First-principles data

PBE+D3 predicts that Sn₂Si₂CGe₃ in No. 6 has a formation energy per atom of 0.3 eV atom⁻¹.
DFT-PBEsol predicts that L12 PdNi₃ in No. 221 (FM state) has a formation energy per atom of 0.0 eV atom⁻¹.
DFT (LDA) predicts that ZnCdBeS₃ in No. 156 (remark: doubtful: it includes the strain energy of another functional's geometry) has a formation energy per atom of -0.8 eV atom⁻¹.
DFT-r2SCAN predicts that Ti₃SiGe₄ in No. 156 has a formation energy per atom of 0.4 eV atom⁻¹.
PBE+U predicts that Cr₂Cs₆O₇ in No. 14 has a formation energy per atom of -1.9 eV atom⁻¹.
PET-OMat-S (machine-learned potential) gives PbRh in No. 194 a formation energy per atom of 0.0 eV atom⁻¹. As measured, PbRh (P6/mmm) has a formation enthalpy of -33 kJ/mol, or -0.171 eV/atom (high-temperature direct synthesis calorimetry).
PET-OMat-S (machine-learned potential) predicts that W3C in Pnma has a formation energy per atom of 0.2 eV atom⁻¹.
DFT-PBE predicts that ScGeSbTe₄ in No. 119 (remark: doubtful: it includes the strain energy of another functional's geometry) has a formation energy per atom of -0.4 eV atom⁻¹.
DFT (LDA) gives CrS₂ (chromium disulfide) in No. 122 (remark: doubtful: it includes the strain energy of another functional's geometry) a formation energy per atom of -0.4 eV atom⁻¹.
DFT-PBEsol gives ordered SnS₀.₂₅Se₀.₅Te₀.₂₅ in No. 8 a formation energy per atom of -0.4 eV atom⁻¹.
DFT (LDA) gives ordered In₂.₅Al₀.₅N₂P in No. 8 (remark: doubtful: it includes the strain energy of another functional's geometry) a formation energy per atom of -0.2 eV atom⁻¹.
SevenNet-l3i5 (machine-learned potential) predicts that ordered CdS₀.₂Se₀.₄Te₀.₄ in No. 160 has a formation energy per atom of -0.5 eV atom⁻¹.
DFT (LDA) gives ordered CsCl₀.₅I₀.₅ in No. 166 a formation energy per atom of -2.0 eV atom⁻¹.
DFT-PBEsol gives MgSiN₂ (magnesium silicon nitride) in No. 166 a formation energy per atom of -1.3 eV atom⁻¹.
SCAN gives ordered W₀.₇₅Mo₀.₂₅O₃ in No. 107 (remark: doubtful: it includes the strain energy of another functional's geometry) a formation energy per atom of -2.2 eV atom⁻¹.
PET-OMAD-S (machine-learned potential) gives ZrTiNb4N6 in C2 a formation energy per atom of -1.4 eV atom⁻¹.